Computed values

Within LDA, the (100) surface of BaBiO2Cl (Cmcm) (11.6 Å film) is found to have a computed minimum direct band gap of 1.810 eV. In experiments on bulk BaBiO2Cl (Cmcm), the band gap is 3.71 eV (powder, UV-vis diffuse reflectance).

Within MACE-MPA-0+D3(BJ) (machine-learned potential), Ca3AsPO8 (R3m) (remark: doubtful: the cell and its end members may not have kept one structure) is found to have an alloy formation enthalpy from the R-3m parent compounds Ca3P2O8 and Ca3As2O8 of 6.995 meV per atom.

orthorhombic PtSi(010) surface (Pnma, No. 62) (5.5 Å thick film) was studied in PBE, where its average nearest-neighbor distance equals 2.397 Å, its film thickness measured between the outermost atomic centers equals 3.513 Å and its minimum nearest-neighbour distance equals 2.383 Å.

antifluorite Cl6K2Pt(111) surface (Fm-3m, No. 225) (11.5 Å thick film) was studied in HSE06@PBE, where its conduction band minimum below the vacuum level equals 4.5 eV.

Within PBEsol, MgZn4CdO6 (C2) is found to have a volume per atom of 12 Å³ per atom.

O2Si(100) surface (I41/amd, No. 141) (7.0 Å thick film) was studied in non-SCC DFTB (tight binding), where its specific surface energy equals 0.8 J m-2. When O2Si (phase not stated) is measured, the mean surface energy is 0.307 J/m² (silica).

Within PET-OMat-S (machine-learned potential), Hg2Mg(110) surface (I4/mmm, No. 139) (5.5 Å thick film) is found to have a specific surface energy of 0.3 J m-2.

ordered Sn0.5Ge0.5O2 (P21/c, No. 14) was studied in MACE-MPA-0 (machine-learned potential), where its volume per atom equals 10 Å³ per atom.

Within PBE, Ag3Cl4Li (C2/m, No. 12) is found to have a lowest ω_opt(Γ) (< 0 if imaginary) of 36.14 cm^-1.

Cu5Zn(10-10) surface (P-3m1, No. 164) (8.8 Å thick film) was studied in PBEsol, where its specific surface energy equals 1.6 J m-2.

Within PET-OMAD-S (machine-learned potential), AgAlGa5Hf4Zn (P-1, No. 2) is found to have a formation energy per atom of -0.4 eV/atom.

HfS4Sn (C2/m, No. 12) was studied in PBE+D3(BJ), where its volume per atom equals 22 Å³ per atom.

Within PBEsol, TlVO3 (R-3) is found to have a mean electronic dielectric constant ε_∞ of 4.210.

Within SevenNet-0 (machine-learned potential), the (110) surface of AlSb (F-43m) (6.6 Å film) is found to have a specific surface energy of 0.4 J m-2.

A film, in (111) orientation, of Ir2P (~10 Å thick) was studied in r2SCAN, where its computed bandgap equals 0.0 eV.

Within AM05, wurtzite GeC (P63mc) is found to have a volume per atom of 12 Å³ per atom.

AlO3Y (R-3c, No. 167) was studied in HSE06, where its computed bandgap equals 6.8 eV.

Within optB88-vdW, CoNi(10-10) surface (R-3m, No. 166) (4.2 Å thick film) is found to have an average DOS within approximately ±0.2 eV of the Fermi level of 1.461 states/eV per atom, a spin polarization around the Fermi energy of -79.60 % and a maximum site-projected spin moment of 1.864 μ_B.

Within PBEsol, AgCuSn(001) surface (I4/mmm, No. 139) (6.4 Å thick film) is found to have an E_vac − E_F of 4.0 eV.

Within MACE-MPA-0 (machine-learned potential), WAlN2 (P3m1) is found to have a lowest ω_opt(Γ) (< 0 if imaginary) of 147.0 cm^-1.

Within RPBE, the V(O) (q = 0) defect in GeHfO4 (I41/a, No. 88) (24-atom supercell, referenced to the pure elements) (remark: doubtful: it includes the strain energy of another functional's geometry) is found to have an energy of formation of 3.2 eV.

In2Ni3Sb2(001) surface (C2/m, No. 12) (14.9 Å thick film) was studied in r2SCAN, where its average DOS within approximately ±0.2 eV of the Fermi level equals 0.367 states/eV per atom.

The V(O) (q = 0) defect in K2NbO6Ta (Fm-3m, No. 225) (simulation box of 30 atoms) was studied in PBEsol, where its average outward breathing displacement of the defect's nearest neighbours equals 0.089 Å and its largest host-atom relaxation distance equals 0.113 Å.

Within PBEsol, ordered ZnS0.5Se0.5(010) surface (Pmc21, No. 26) (13.4 Å thick film) is found to have an ionization energy of 5.6 eV.

The V(N) (q = 0) defect (site 2 of 6) in Al2GaIn3N6 (P3m1, No. 156) (36-atom supercell, referenced to the pure elements) was studied in PBEsol, where its energy of formation equals 3.8 eV.

Within LDA, the K(Ag) (q = 0) defect in AgI3KLi (Pmm2, No. 25) (24-atom supercell, referenced to the pure elements) is found to have an energy of formation of -2.4 eV.

GeSi2 (P3m1, No. 156) was studied in AM05, where its computed minimum direct band gap equals 1.046 eV.

A sheet of CoTe2 (P-3m1) (1 layer) was studied in rev-vdW-DF2, where its average DOS within approximately ±0.2 eV of the Fermi level equals 0.609 states/eV per atom.

Within PBEsol, wolframite-type O4ScTa(010) surface (11.4 Å thick film) is found to have a computed bandgap of 4.0 eV.

Mn substituting for Si in beta-tin Si (I41/amd) (1 in 32) was studied in PBE, where its average DOS within approximately ±0.4 eV of the Fermi level equals 0.382 states/eV per atom, its spin polarization around the Fermi energy equals -7.78 %, its M_tot per cell equals 2.663 μ_B and its maximum site-projected spin moment equals 2.675 μ_B.

Within r2SCAN, ordered Sc0.8In0.2N(110) surface (I4/mmm, No. 139) (6.8 Å thick film) is found to have an ionization energy of 3.9 eV.

AlGaIn2O6 (Cm, No. 8) was studied in PBEsol, where its volume per atom equals 12 Å³ per atom.